Simulation summary

Within r2SCANh, Na2KScF6 (Fm-3m) is found to have a computed lowest direct band-gap energy E_dir of 6.992 eV.

rocksalt lead monoselenide (#225) was studied in hybrid DFT (HSE06), where its computed lowest direct band-gap energy E_dir equals 0.692 eV. Experimentally, it has a smallest direct gap of 0.29 eV (rocksalt, 300 K, direct).

GaAlN2 (P3m1) (+2% uniaxial strain along [1-100]) was studied in DFT (PBE), where its computed lowest direct band-gap energy E_dir equals 2.466 eV.

Within PBEsol0, defect chalcopyrite CdAl2Te4 is found to have a computed lowest direct band-gap energy E_dir of 2.936 eV.

Within HSE06@PBE, Sb2Se2Te (#160) (remark: doubtful: the step to a band edge, which was taken from another method's bands, may not hold here) is found to have a computed lowest direct band-gap energy E_dir of 0.210 eV.

Within HSE06@PBE, InGaSSe (P3m1) (+1.2% biaxial strain in the (0001) plane) is found to have a computed lowest direct band-gap energy E_dir of 0.933 eV.

Within WC, YSc2Ga2N5 (R-3m) is found to have a computed lowest direct band-gap energy E_dir of 1.523 eV.

Ge2InSbTe5 (#8) was studied in hybrid DFT (HSE06), where its computed lowest direct band-gap energy E_dir equals 0.629 eV.

Within HSE06@PBE, Zn2HfSnO6 (#14) is found to have a computed lowest direct band-gap energy E_dir of 4.196 eV.

Within PBE0@PBE, CdHgZr2S6 (R32) (+0.8% biaxial strain in the (0001) plane) is found to have a computed lowest direct band-gap energy E_dir of 2.890 eV.

LuTaO4 (P-4m2) was studied in LDA (VWN), where its computed lowest direct band-gap energy E_dir equals 2.606 eV.

Within HSEsol, enargite-type copper selenophosphate (-1% (100) biaxial strain) is found to have a computed lowest direct band-gap energy E_dir of 1.103 eV. Measurements on unstrained Cu3PSe4 (Pmn21) find a band gap of 1.4 eV (powder, 295 K, diffuse reflectance).

MoSeTe (P-3m1) (+1.2% biaxial strain in the (0001) plane) was studied in PBE0@PBE, where its computed lowest direct band-gap energy E_dir equals 2.315 eV.

Within B3LYP, γ-trilithium vanadate (uniaxially strained by +3% along [001], zero transverse strain) is found to have a computed lowest direct band-gap energy E_dir of 5.775 eV. Experimentally, unstrained Li3VO4 (Pmn21) has an optical gap of 3.87 eV (single crystal, UV-visible transmission edge).

Within PBE0@PBE, Cd2Zn2STe3 (#8) is found to have a computed lowest direct band-gap energy E_dir of 2.023 eV.

Within MS2, CaCu2O2 (#141) is found to have a computed lowest direct band-gap energy E_dir of 1.559 eV.